First-principles data

compound & symmetry & case & measured & method & remark & result \\
\hline
NiFe$_3$Li$_4$O$_8$ & #166 & (0001) biaxial strain, ε = -2.4% & - & PET-OMat-S (machine-learned potential) & - & energy relative to the unstrained cell 11.90 meV/atom; mean in-plane stress, positive in tension -8.915 GPa \\
TiFeCoNi & Pmm2 & - & - & GGA-PBEsol & - & volume 12 Å³ per atom \\
SnSiO4 & C2221 & - & - & MACE-MPA-0 (machine-learned potential) & - & elastic Debye temperature 307.5 K \\
samarium nickel aluminum germanide (Sm2NiAl6Ge4) & R-3m, No. 166 & - & - & GGA-PBE & - & lattice constant a 4.177 Å; lattice constant c 51.73 Å \\
SiC & #187 & - & - & PET-MAD-S 1.6 (machine-learned potential) & - & energy relative to the wurtzite structure 1402 meV/atom \\
WZrO$_5$ & #5 & C2 atomic arrangement & - & GGA-PBE & - & formation energy -2.6 eV per atom \\
Ni$_5$Pt$_2$Fe$_3$ & #12 & - & - & EAM (force field) & - & lowest optical phonon at the zone centre (negative if imaginary) 56.82 cm⁻¹ \\
TiBrCl & #129 & - & - & GGA-PBE & - & volume 23 Å³ per atom \\
ZrSSe & - & ultrathin sheet & - & MACE-MPA-0 (machine-learned potential) & - & mean in-plane Young's modulus of the sheet 85.18 N/m \\
zinc-blende InP & F-43m & - & band gap = 1.35 eV (300 K) & r2SCAN0 & - & theoretical band gap 2.4 eV \\
ordered Cs$_{0.2}$K$_{0.8}$ & #12 & - & - & PET-OMAD-S (machine-learned potential) & without LO-TO splitting & highest zone-center phonon 92 cm⁻¹ \\
ordered ScSbSe$_{0.5}$Te$_{2.5}$ & #160 & - & - & SevenNet-0+D3(BJ) (machine-learned potential) & - & bulk modulus 42 GPa \\
ordered Ta$_{0.5}$Nb$_{0.5}$WMo & #38 & uniaxial [010] strain of +2% & - & GGA-PBEsol & - & density of states within about 0.2 eV of the Fermi level 0.494 states/eV per atom; energy relative to the unstrained cell 5.357 meV/atom; uniaxial stress, positive in tension 5.059 GPa \\
VPO$_3$ & - & ultrathin sheet & - & GGA-PBEsol & doubtful & mean distance to the nearest neighbour 1.664 Å; height between the outermost atoms 2.843 Å; lattice constant a 4.647 Å; mean distance from the V site to its 6 nearest neighbours 2.119 Å \\
Al2NP & R3m & - & - & GGA-PBEsol & - & bulk modulus 113 GPa \\
CrPSe$_4$ & - & ultrathin sheet, under an in-plane biaxial strain of +3% & - & HSE & - & theoretical band gap 1.2 eV \\
ordered Cd$_{0.5}$Zn$_{0.5}$S$_{0.5}$Se$_{0.5}$ & #160 & - & - & PET-OMAD-S (machine-learned potential) & - & formation energy -0.7 eV per atom \\
Ti$_2$LaNaO$_6$ & #123 & uniaxial [110] strain of -1.6% & - & PET-OMAD-S+D3(BJ) (machine-learned potential) & - & volume 11 Å³ per atom \\
Ru$_2$P & #62 & - & volume = 13.09 Å³/atom (diffraction) & GGA-PBEsol & - & volume 13 Å³ per atom \\
Bi-II & - & - & - & r²SCAN & - & density of states within about 0.4 eV of the Fermi level 0.515 states/eV per atom; energy relative to the Pm-3m structure 14.85 meV/atom \\
ordered GaP$_{0.2}$Sb$_{0.8}$ & #82 & - & - & PET-MAD-S 1.6 (machine-learned potential) & - & bulk modulus 53 GPa \\
marcasite-type RuAs$_2$ & #58 & - & - & GGA-PBE & without LO-TO splitting & highest zone-center phonon 293 cm⁻¹ \\
NiAs-type CrSb & - & - & ordered moment = 2.7 μB (for Cr, 298 K, neutron diffraction) & GGA-PBEsol & - & density of states within about 0.2 eV of the Fermi level 0.585 states/eV per atom; mean Fermi velocity 4.540 10⁵ m/s; spin polarisation near the Fermi level 22.23 %; largest spin moment on one atom 2.631 μB \\
ordered Mg$_{0.5}$Zn$_{0.5}$O & #156 & (0001) biaxial strain, ε = +3% & - & GGA-PBE & - & strain normal to the (0001) plane -3.640 % \\